DFT results

At the r2SCAN+D3(BJ) level, C8H8BrNO2 (P21) shows a lattice constant b of 9.083 Å, a lattice constant c of 11.84 Å, a density of 1.861 g/cm³, a mean distance to the nearest neighbour of 1.185 Å, a β of the conventional cell of 97.56 ° and a shortest distance from N to its first shell of neighbours of 1.008 Å. When it is measured, a = 3.985, b = 9.108, c = 12.141 Å (single crystal, 296 K, single-crystal X-ray diffraction, on the paper's own axes).
At the r2SCAN meta-GGA level, orthorhombic Rb2GeSb2 (No. 72) shows a transverse speed of sound in a polycrystal of 1.327 km/s and an elastic Debye temperature of 128.5 K.
At the r2SCAN meta-GGA level, orthorhombic Hf3ZnO (No. 63) shows a formation energy of -1.23 eV/atom.
At the r2SCAN meta-GGA level, cubic CsTlCl3 (No. 221) shows a formation energy of -1.52 eV/atom.
According to DFT (PBEsol), tetragonal NpCuPO (No. 129) has a magnetic moment of 0.76 μB/atom.
At the GFN1-xTB (tight binding) level, hexagonal Ru9Pt (No. 187) shows a volume of 14.6 Å³/atom.
According to HSE06+D3, monoclinic C5FeO5 (No. 15) (P = 2 GPa) has a volume of 13.8 Å³/atom. Experiment gives C5FeO5 (C2/c) at ambient pressure a volume of 16.01 Å³/atom (diffraction).
According to HSE06 hybrid DFT, rhombohedral PtHgF6 (No. 148) (uniaxial strain ∥ [0001]: -0.8%) has a calculated smallest direct gap of 3.678 eV, an energy relative to the unstrained cell of 0.044 meV/atom and a uniaxial stress, positive in tension of -0.175 GPa.
At the rMS-RPBEl level, ReNiSn (P-43m) (remark: doubtful: it includes the strain energy of another functional's geometry) shows an energy relative to the F-43m order of -68.89 meV/atom.
At the DFT (PBEsol) level, tetragonal GaAl4P5 (No. 119) (remark: without LO-TO splitting) shows a highest zone-center phonon of 474 cm-1.
At the HSE06+D3(BJ) level, tetragonal SiS2 (No. 140) (remark: doubtful: it includes the strain energy of another functional's geometry) shows a formation energy of -0.81 eV/atom. As measured, SiS2 (Ibam) has a formation enthalpy of -250.6 kJ/mol (298 K).
According to MS1, Ba2PdAu3Ga4 (P-4m2) (remark: doubtful: it includes the strain energy of another functional's geometry) has a formation energy of -0.70 eV/atom.